According to HSE, the (001) surface plane of pyrite ferrous disulfide (10.6 Å thin film) (remark: doubtful) has a VBM depth below vacuum of 6.08 eV.

At the WC level, the (001) surface plane of YInN₂ [I4₁/amd] (9.3 Å thin film) shows a VBM depth below vacuum of 3.62 eV.

At the HSE06@PBE level, the (112̄0) surface plane of K₂PtC₂ [P3̄m1] (10.2 Å thin film) shows a VBM depth below vacuum of 3.01 eV.

According to rev-vdW-DF2, a sheet of Ge2SSe [P21/m] (1 layer) has a VBM depth below vacuum of 4.80 eV. Experiment gives Ge2SSe (alloy, Pnma) an ionisation energy of 5.6 eV (XPS).

At the PBEsol+D3 level, the (112̄0) surface plane of InAlN₂ [P3m1] (8.2 Å thin film) shows a VBM depth below vacuum of 5.29 eV.

According to GGA-PBE, the (010) surface plane of Ge₂N₂O [Cmc2₁] (11.6 Å thin film) has a VBM depth below vacuum of 6.61 eV.

According to r2SCAN+rVV10, a 2D form of WMoS₂Te₂ [Cm] (2L) has a VBM depth below vacuum of 5.18 eV.

At the GGA-PBE level, the (112̄0) surface plane of MgZnTe₂ [P3m1] (6.7 Å thin film) shows a VBM depth below vacuum of 5.62 eV.